Simulation summary

Compound  Space group  Theory  Remark  top zone-centre optical mode [cm^-1]  measured
tetragonal TaIr₂Cu  #123  SevenNet-l3i5 (machine-learned potential)  without LO-TO splitting  173  -
chalcopyrite copper indium selenide  -  LDA  without LO-TO splitting  225  highest zone-centre phonon = 212 cm⁻¹ (unpolarised far-infrared reflectivity)